Computed values

compound, space group, method, remark, result, expt.
hcp Li, P63/mmc, r2SCAN, without LO-TO splitting, highest optical phonon frequency at Γ 323 cm-1, -
fluorite HfO₂, -, HSE06@PBE, -, computed direct band gap 5.504 eV, "HfO2 (monoclinic, P21/c): smallest direct gap = 5.61 eV (powder, 300 K, diffuse reflectance)"